First-principles data

Q: What does revPBE give for α-MnS (Fm-3m) (at 3 GPa) (remark: not the ground state)?
A: The average volume per atom is 17 Å^3/atom.
When MnS (Fm-3m) at ambient pressure is measured, the volume is 17.82 Å³/atom (diffraction).

Task: estimate the LDA result for MgSnO2 (P4mm).
Answer: average volume per atom 17 Å^3/atom

Q: What does MACE-MPA-0 (machine-learned potential) give for Zr2ScNaO6 (Fm-3m, No. 225)?
A: The average volume per atom is 14 Å^3/atom.

Task: estimate the GGA-PBE result for GeSi3 (C2/m).
Answer: average volume per atom 21 Å^3/atom

Q: What does SevenNet-l3i5 (machine-learned potential) give for CsCl-type FeRh?
A: The average volume per atom is 14 Å^3/atom.
Experiment gives it a volume of 13.41 Å³/atom (diffraction).

Q: What does PET-OMat-S (machine-learned potential) give for CoPdCaP2 (I-4m2, No. 119)?
A: The average volume per atom is 16 Å^3/atom.

Task: estimate the r2SCAN+D3(BJ) result for MgSiN2 (P-6m2, No. 187).
Answer: average volume per atom 13 Å^3/atom

Task: estimate the TPSS result for PbCaTe2 (P4/mmm, No. 123) (+0.8% (001) biaxial strain).
Answer: average volume per atom 34 Å^3/atom

Q: What does r²SCAN give for Sn2LaKO6 (P4/mmm, No. 123) (+1% (001) biaxial strain)?
A: The average volume per atom is 14 Å^3/atom.

Task: estimate the PBE+D3(BJ) result for 1T-SnSe2 (P-3m1) (at 4 GPa).
Answer: average volume per atom 23 Å^3/atom
Experiment gives SnSe2 (P-3m1) at ambient pressure a volume of 25.74 Å³/atom (diffraction).

Q: What does MACE-MPA-0 (machine-learned potential) give for Na2Hf3Cl8 (R3m) (+4.5% biaxial strain in the (11-20) plane)?
A: The average volume per atom is 25 Å^3/atom.

Q: What does GGA-PBE give for rhombohedral Sb (R-3m, No. 166) (-1.2% uniaxial deformation along [0001])?
A: The average volume per atom is 31 Å^3/atom.
Experimentally, unstrained Sb (R-3m) has a volume of 30.20 Å³/atom (diffraction).